Computed values

trigonal PbFe2Ba3Se9 (P-3m1) / r²SCAN / calculated band gap 0.0 eV
tetragonal Fe3MoSi2 (P4/mmm), uniaxial [001] strain of -0.8% / HSE06 / calculated band gap 0.0 eV
orthorhombic Zn2Cd2MgTe5 (Imm2) / DD-RSH-CAM / calculated band gap 2.3 eV
orthorhombic NiTe2 (Pnnm) / HSE06 / calculated band gap 0.0 eV; vs experimental value: NiTe2 (P-3m1): band gap 0 eV (a metal, no gap)
monoclinic Sn2Sr3BaS8 (C2) / HISS / calculated band gap 4.1 eV
Rb4Br3I (Cmmm) / LC-ωPBE / calculated band gap 9.9 eV
Mg2ZnO3 (I4/mmm), +1.2% uniaxial strain along [110] / LDA / calculated band gap 2.4 eV
monoclinic Sn5SrTe6 (C2/m) / HSE06 / calculated band gap 0.6 eV
orthorhombic ReTi2V9 (Cmmm), (010) in-plane biaxial strain of +2% / HSE03 / calculated band gap 0.0 eV
RbK3N4F2 (Cm), at 10 GPa / HSE06 / calculated band gap 0.0 eV
rhombohedral AuRb3C4N4 (R3c) / AM05 / calculated band gap 4.4 eV
monoclinic ScSeF (C2/m), (001) in-plane biaxial strain of +1.5% / evGW@r2SCAN / calculated band gap 4.1 eV